Zr4BN3 in Pm-3m | DFT (PBEsol) | calculated band gap Eg: 0.00 eV
orthorhombic AlIn₂N₃ in No. 36 | r2SCAN+rVV10 | ρ_calc: 6.12 g/cc | decomposition energy (negative if stable): 8 meV/atom | cohesive energy (E_coh): 4.56 eV/atom
monoclinic Au₂PtSc₈ in No. 12 | DFT (r2SCAN) | atomic volume: 21.4 Å³ per atom
Sb3AsTe6 in P21/m | HSE06+D3 | magnetization M: 0.00 Bohr magnetons per atom
La3AgSiSe7 in P63 | G0W0 with spin-orbit coupling | calculated band gap Eg: 2.50 eV
monoclinic ordered Pd₃Cd₀.₅Zn₁.₅ in No. 11 | DFT (r2SCAN) | heat of formation: -0.51 eV/atom
Rh18Zn11B8 in P4/mbm | DFT (r2SCAN) | atomic volume: 12.1 Å³ per atom [measured: volume 12.14 Å³/atom (diffraction)]
rhombohedral Rh₉Y₄Si₅ in No. 166 | DFT (r2SCAN) | calculated band gap Eg: 0.00 eV
monoclinic Zr₅N₆ in No. 12 | DFT (r2SCAN) | atomic volume: 12.9 Å³ per atom
Zr3Al3C in Fd-3m | DFT (r2SCAN) | magnetization M: 0.00 Bohr magnetons per atom
(001)-oriented tetragonal Ta₂BaNa₂O₇ surface in No. 139 | DFT (r2SCAN) | surface energy γ: 0.49 J m-2
NiCdBi in F-43m, (311) surface, no spin | RPBE | surface energy γ: 0.50 J m-2